Lattice constant c, by material and method

NbS2 (P63/mmc): calculated: PBE+D3(BJ) 11.51 Å | experiment: 11.89 Å (2H, diffraction); 11.95 Å (X-ray diffraction)
Cu3SbSe4 (I-42m): calculated: PBE0 11.34 Å; r2SCAN 11.29 Å; PBEsol 11.2 Å | experiment: 11.256 Å (298 K)
1T-NiTe2 (P-3m1): calculated: PBEsol 5.143 Å; PBE 5.332 Å; PBE0 5.338 Å | experiment: 5.308 Å (melonite, cadmium iodide type); 5.297 Å (CdI2 type); 5.26 Å (CdI2 type)
RuBi4I2 (I4/m): calculated: HSE06+D3 6.747 Å | experiment: 6.697 Å
NaHF2 (R-3m): calculated: PBEsol 13.77 Å; r2SCAN 13.74 Å; PBE 13.87 Å | experiment: 13.76 Å (CsCl2I type, 298 K); 13.75 Å (diffraction)
SmTlS2 (R-3m): calculated: PBEsol 21.55 Å | experiment: 22.25 Å (alpha-NaFeO2 type)
U2Cu2As3O (P4/nmm): calculated: PBEsol 17.63 Å | experiment: 17.916 Å
EuNi9In2 (P4/mbm): calculated: PBE+U 4.897 Å | experiment: 4.84 Å (YNi9In2 type)
KNb4O5F (P4/mmm): calculated: r2SCAN 8.374 Å | experiment: 8.377 Å (X-ray diffraction)
LaNi4B (P6/mmm): calculated: r2SCAN 6.932 Å; PBE 6.998 Å | experiment: 7.036 Å (diffraction); 6.99 Å (298 K)
Zr6RuTe2 (P-62m): calculated: r2SCAN 3.636 Å | experiment: 3.622 Å (polycrystal, 295 K, synchrotron powder XRD)
Rb2LaNb2O7Cl (P4/mmm): calculated: r2SCAN 15.07 Å | experiment: 14.91 Å (diffraction)